First-principles data

With MACE-MPA-0 (machine-learned potential), we obtain for CaRu₂PAs (#107) an elastic constant C44 of 28.97 GPa, a Poisson's ratio (Hill average) of 0.274, a longitudinal speed of sound in a polycrystal of 4.926 km/s, a transverse speed of sound in a polycrystal of 2.749 km/s and an elastic Debye temperature of 352.1 K.

Calculations on In₃PSb₂ (#119) with DFT (PBE) yield an elastic constant C44 of 27.56 GPa, a Poisson's ratio (Hill average) of 0.281, a Vickers hardness (empirical estimate) of 3.284 GPa, a longitudinal speed of sound in a polycrystal of 3.704 km/s, a transverse speed of sound in a polycrystal of 2.045 km/s and an elastic Debye temperature of 211.6 K.

Calculations on Zn3SeTe2 (P3m1) with PET-OMAD-S (machine-learned potential) yield an elastic constant C44 of 21.21 GPa, a Poisson's ratio (Hill average) of 0.299, a longitudinal speed of sound in a polycrystal of 3.903 km/s, a transverse speed of sound in a polycrystal of 2.088 km/s and an elastic Debye temperature of 234.1 K.

Calculations on 2H-InSe (#194) (at a pressure of 2 GPa) with PET-OMat-S+D3(BJ) (machine-learned potential) yield an elastic constant C44 of 13.50 GPa.

Calculations on Ge₇Si₅ (#156) with SevenNet-l3i5 (machine-learned potential) yield an elastic constant C44 of 29.53 GPa.

With PET-MAD-S 1.6 (machine-learned potential), we obtain for ordered Cs₀.₆Rb₀.₄Cl (#123) an elastic constant C44 of 6.13 GPa.

With rSCAN, we obtain for rock salt ZrN (#225) an elastic constant C44 of 126.7 GPa, a Poisson's ratio (Hill average) of 0.250, a longitudinal speed of sound in a polycrystal of 8.119 km/s, a transverse speed of sound in a polycrystal of 4.689 km/s and an elastic Debye temperature of 676.6 K. In experiments on ZrN (Fm-3m), the C44 is 138 GPa (295 K, neutron scattering), the Poisson's ratio is 0.22 (sound velocity) and the Debye temperature is 515 K (calorimetric, heat capacity).

Calculations on Na₂Mn₂AsBi (#99) with MACE-MPA-0 (machine-learned potential) yield an elastic constant C44 of 15.16 GPa.